Simulation summary

According to HSE06 hybrid DFT, cubic BAs [F-43m] has a volume of 13.6 Å³/atom. As measured, it has a volume of 13.63 Å³/atom (diffraction).

At the r²SCAN+rVV10 level, Ba1 Pt1 S6 Sc2 [P-1] shows a volume of 25.4 Å³/atom.